DFT results

Mn2FeCo (space group Immm), +2.4% biaxial strain in the (001) plane
functional: DFT (PBEsol)
computed energy band gap: 0.00 eV

trigonal O8 Si3 Ti1 (space group P3, #143), at 1.5 GPa
functional: DFT (PBE)
computed energy band gap: 4.30 eV

LuInGa2O6 (space group P-3m1), on the lattice of ScInGa2O6
functional: DFT (r2SCAN)
computed energy band gap: 2.40 eV

alpha-WP2, -0.5% biaxial strain in the (010) plane
functional: DFT (PBE)
computed energy band gap: 0.00 eV
experiment: unstrained WP2 (Cmc21): band gap 0 eV (a metal, no gap)

rhombohedral Pb4 S5 Sb2 Te2 (space group R-3m, #166), -2.4% uniaxial strain along [1-100], other dimensions held
functional: rev-vdW-DF2
computed energy band gap: 0.16 eV

GeO2 (space group Pa-3), at 3 GPa
functional: DFT (PBEsol)
computed energy band gap: 1.28 eV
experiment: GeO2 (rutile, P42/mnm) at ambient pressure: band gap 4.68 eV (10 K, optical absorption)

monoclinic Fe1 Ge2 Mn1 (space group P21, #4), +1.6% uniaxial strain along [100], other dimensions held
functional: DFT (r2SCAN)
computed energy band gap: 0.00 eV

trigonal Ge2 P2 Te5 (space group P-3m1, #164)
functional: HSE06@PBE
computed energy band gap: 0.41 eV

rhombohedral C4 S1 Se1 Te2 Tl8 (space group R3m, #160)
functional: hybrid DFT (HSE06)
computed energy band gap: 0.00 eV

orthorhombic Cl1 Li1 O3 (space group Pnma, #62)
functional: PBE0@PBE
computed energy band gap: 7.39 eV

monoclinic Al1 Ga1 In2 O6 (space group Cm, #8)
functional: DFT-LDA
computed energy band gap: 1.41 eV

2H-WSe2 (space group P63/mmc, #194), -2% biaxial strain in the (0001) plane
functional: GW (G0W0@LDA)
remark: doubtful
computed energy band gap: 1.31 eV
experiment: unstrained WSe2 (2H, P63/mmc): band gap 1.2 eV

hexagonal Mo1 N6 W5 (space group P-6m2, #187), +0.5% biaxial strain in the (0001) plane
functional: revPBE
computed energy band gap: 0.00 eV

tetragonal O6 Ru1 Sr2 Zr1 (space group I4/m, #87), -3% biaxial strain in the (001) plane
functional: hybrid DFT (HSE06)
remark: doubtful: the run may have ended in a false, metastable or unconverged electronic or spin state
computed energy band gap: 0.00 eV

monoclinic Rh1 Ru2 (space group C2/c, #15), -1.2% uniaxial strain along [001]
functional: DFT-LDA
computed energy band gap: 0.00 eV

monoclinic HfO2
functional: DFT (PBE)
computed energy band gap: 3.96 eV
experiment: band gap 5.31 eV (monoclinic, powder, 300 K, diffuse reflectance)

rhombohedral Li8 O6 Pb1 (space group R-3, #148)
functional: DFT (r2SCAN)
computed energy band gap: 3.07 eV

monoclinic Co3 Ge1 Ir1 Si1 (space group Pm, #6)
functional: DFT (PBE)
computed energy band gap: 0.00 eV

monoclinic Al1 Ga3 N6 Sc2 (space group P2/m, #10)
functional: DFT (PBE)
computed energy band gap: 0.43 eV

Ge1 Se1, 2D slab
functional: DFT (PBE)
computed energy band gap: 1.14 eV

rhombohedral K1 Li1 O6 Ta2 (space group R3, #146), at 6 GPa
functional: SCAN
computed energy band gap: 3.53 eV

monoclinic O8 Si3 Sn1 (space group C2, #5)
functional: hybrid DFT (HSE06)
computed energy band gap: 5.41 eV

rocksalt PbTe
functional: B3PW91
computed energy band gap: 1.60 eV
experiment: band gap 0.29 eV (bulk)

cubic Co7 Ru1 (space group Im-3m, #229)
functional: DFT-LDA
computed energy band gap: 0.00 eV